* Li₄Br₃Cl in I4̄2m: HSE06 theoretical E_g (direct) 6.39 eV
* InTlCl₂ in Pmmn: r2SCAN+rVV10 V/N 29.1 Å³/atom
* Sn₃PtBa in I4mm: r2SCAN ρ(300 K) for 8 nm × 8 nm wire from r2SCAN 41.8 micro-ohm cm
* Rh₂LiAs in Fm3̄m: r2SCAN V/N 12.7 Å³/atom
* LiNO₂ in Imm2: r2SCAN+D4 V/N 9.9 Å³/atom
* Ba2YNbO6 in Fm-3m: r2SCAN+rVV10 theoretical E_g (direct) 3.54 eV [experimental value: band gap 3.8 eV (powder, diffuse reflectance)]
* BiYTe₃ in R3m: r2SCAN highest Γ-point phonon frequency without LO–TO splitting 180 1/cm, position of the strongest Raman peak 107 1/cm, Raman scattering efficiency of the strongest peak above 50 cm⁻¹ 28667.6 10⁻⁹ per cm and steradian, total Raman scattering efficiency above 50 cm⁻¹ (excluding LO modes) 93944.5 10⁻⁹ per cm and steradian, area fraction of the most intense Raman band among all bands above 50 cm⁻¹ (excluding longitudinal modes) 31 %
* Al₃AsSe₃ in Amm2: r2SCAN+rVV10 calculated density 3.87 g cm⁻³, energy of cohesion 4.07 eV per atom
* Ni2VS4 in I-42m: PBEsol formation energy per atom -0.60 eV per atom
* Li₂HfC₃N₆ in R3̄c: r2SCAN calculated density 3.77 g cm⁻³, ΔE vs. competing phases -20 meV/atom, energy of cohesion 5.81 eV per atom
* BiBaI in P4/nmm: rev-vdW-DF2 net magnetic moment μ 0.00 μ_B/atom
* NbP in P6̄m2: phonons alone in PBEsol, at 300 K electron MFP at 300 K 18.5 nm
* MgB₂H₈ in I4̄m2: r2SCAN net magnetic moment μ 0.00 μ_B/atom
* AcKO₂ in P6₃/mmc: r2SCAN V/N 20.3 Å³/atom
* AgNa₂As in Cmcm: r2SCAN+rVV10 static dielectric constant 16.0
* GaSeBr in P6₃mc: r2SCAN with spin-orbit coupling r²SCAN spin-splitting energy ΔE at the VBM 0.000 meV, Rashba parameter at the VBM (r2SCAN) 0.00 eV Å, CBM spin splitting (r2SCAN) 6 meV, α_R (CBM, r2SCAN) 0.35 eV Å, uniaxial spin fraction at the CB edge (r2SCAN) 50 %
* NiThGe in F4̄3m: r2SCAN dω/dP of the highest-frequency Γ-point mode 2.44 cm⁻¹ per GPa, −∂ln ω/∂ln V of the highest-frequency phonon at Γ 1.64, pressure derivative of the highest Raman-active phonon frequency 2.44 cm⁻¹ per GPa, smallest zone-centre mode Grüneisen parameter γ_i (ω > 50 cm⁻¹) 1.64, bulk modulus under hydrostatic pressure 117 GPa, highest Γ-point phonon frequency without LO–TO splitting 173 1/cm
* GaRh₃Ca₂ in R3̄m: PBEsol logarithmic average phonon frequency ω_log 13.5 meV, London magnetic penetration depth of the defect-free crystal 60 nm, coherence length ξ of the defect-free superconductor 3945 nm, λ × mean-squared phonon energy 80 meV²
* Ga₂CaSiO₆ in P2₁/c: r2SCAN electron density-of-states effective mass 0.39 m_e, minimum directional electron effective mass 0.37 m_e, effective electron mass m_n* in the direction of largest mass 0.41 m_e, energy of the next band above the CBM at the same k-point, relative to the CBM 2.27 eV, hole DOS mass 5.26 m_e, minimum eigenvalue of the hole effective-mass tensor 3.29 m_e
* Sc2CCl in P63/mmc: r2SCAN calculated density 3.62 g cm⁻³, ΔE vs. competing phases -12 meV/atom, energy of cohesion 5.64 eV per atom, density of states at the Fermi level 0.48 per eV per atom
* NaLiAl2Te4 in I-4: r2SCAN V/N 32.4 Å³/atom
* Mg₂Ba₂NaSb₂As in P6₃/mmc, gap: HSE06, wavelength: 589, thickness: 50: r2SCAN theoretical Kane energy E_P of the lowest direct interband transition 0.00 eV
* chalcopyrite ZnSiAs₂: r2SCAN+rVV10 hole effective mass in the heaviest direction 0.39 m_e, vertical energy spacing from the valence band edge to the next band below 0.13 eV, smallest vertical gap to the next band up among states near the conduction band edge 0.16 eV, smallest energy separation to the next band among states near the valence band maximum 0.06 eV, average effective mass of the heavier carrier 0.35 m_e, e–h directional contrast 2.6
* 6H-PbI₂: r2SCAN, of the electrons alone, at long wavelengths Δn 0.313, refractive index 2.371 [experimental value: PbI2 (P-3m1): refractive index 2.7]
* Nb₄CaBaO₈ in P2/c: r2SCAN calculated density 5.97 g cm⁻³, ΔE vs. competing phases 38 meV/atom, energy of cohesion 6.63 eV per atom
* Tl₃Y₂O₂ in P4/nmm: r2SCAN+rVV10, from the Fermi surface average unscreened plasma frequency 5.23 eV
* Mg₄SrSb₂Te₂ in R3̄m: r2SCAN electron density-of-states effective mass 1.79 m_e, electron effective mass along the lightest direction (r2SCAN) 0.29 m_e, largest principal electron effective mass (r²SCAN) 1.11 m_e, energy of the next band above the CBM at the same k-point, relative to the CBM 0.32 eV, hole DOS mass 2.38 m_e, minimum eigenvalue of the hole effective-mass tensor 0.76 m_e
* PaLi₅O₅ in C2/m: r2SCAN net magnetic moment μ 0.00 μ_B/atom
* Ag₂GeP₂ in I4̄2d: r2SCAN+rVV10 formation energy per atom 0.00 eV per atom
* PbB2O3F2 in P31m: r2SCAN+rVV10 theoretical E_g (direct) 6.09 eV
* Ta₂TiZnBa₄O₁₂ in P4/mmm: r2SCAN formation energy per atom -3.17 eV per atom
* Cd₂SbI in I4̄2d: r2SCAN+rVV10 calculated density 5.30 g cm⁻³, ΔE vs. competing phases 48 meV/atom, energy of cohesion 1.99 eV per atom